First-principles data

Calculations on cubic perovskite BaZrO$_3$ with r²SCAN yield a calculated minimum direct band gap of 3.95 eV. Measurements on it find a smallest direct gap of 4.89 eV (cubic perovskite, UV-visible transmittance).

With HSE06, we obtain for RbErHgTe3 (space group Cmcm) (remark: 4f levels left out) a calculated minimum direct band gap of 1.63 eV and a calculated E$_g$ (with SOC) of 1.41 eV.

Calculations on hexagonal perovskite Ba$_5$Ta$_4$O$_{15}$ with LDA yield a calculated minimum direct band gap of 3.07 eV.

With HSE06, we obtain for SiTe (space group Cmc2$_1$) a calculated minimum direct band gap of 1.07 eV.

With HSE06, we obtain for TbZrO$_3$Cl (space group C2/m) (remark: 4f levels left out) a calculated minimum direct band gap of 6.25 eV.

With HSE06, we obtain for ordered Sn$_{0.5}$Ge$_{0.5}$O$_2$ (space group P2$_1$/c) a calculated minimum direct band gap of 3.14 eV and a density of 6.68 g cm⁻³.

Calculations on K$_2$ZnSiTe$_4$ (space group I$\bar{4}$2m) with HSE06 yield a calculated minimum direct band gap of 1.90 eV, a calculated E$_g$ (with SOC) of 1.58 eV, a density of 4.35 g cm⁻³ and a formation energy ΔE$_{cp}$ relative to the most competing phases of 9 meV atom⁻¹.

With r²SCAN, we obtain for ordered AuGaTe$_{0.5}$S$_{1.5}$ (space group C2) a calculated minimum direct band gap of 1.37 eV.

Calculations on CuAlP$_2$S$_6$ (space group P2$_1$) with HSE06 yield a calculated minimum direct band gap of 3.45 eV.

Calculations on ordered Mg$_{0.5}$Cd$_{0.5}$Te$_{0.5}$Se$_{0.5}$ (space group R3m) with HSE06 yield a calculated minimum direct band gap of 1.80 eV.

With HSE06, we obtain for La2ZnPtO6 (space group P21/c) a calculated minimum direct band gap of 3.40 eV, a density of 8.37 g cm⁻³ and a formation energy ΔE$_{cp}$ relative to the most competing phases of -25 meV atom⁻¹.

With HSE06, we obtain for Sr$_2$MgWO$_6$ (space group C2/m) a calculated minimum direct band gap of 4.47 eV. Measurements on Sr2MgWO6 (I4/m) find an optical gap of 3.6 eV (at room temperature, from the onset of optical absorption).

With r²SCAN+rVV10, we obtain for ordered Bi$_2$Te$_{1.5}$S$_{1.5}$ (space group R3m) a calculated minimum direct band gap of 0.53 eV. As measured, Bi2Te1.5S1.5 (alloy, R-3m) has a band gap of 0.2 eV (ARPES at 10-80 K).

Calculations on K$_2$Pb$_2$Te$_3$ (space group C2/c) with HSE06 yield a calculated minimum direct band gap of 1.17 eV.

With HSE06, we obtain for CdAlSbSe (space group R3m) a calculated minimum direct band gap of 1.24 eV and a calculated E$_g$ (with SOC) of 1.03 eV.

With HSE06, we obtain for CrSeI (space group Pmmn) a calculated minimum direct band gap of 1.06 eV.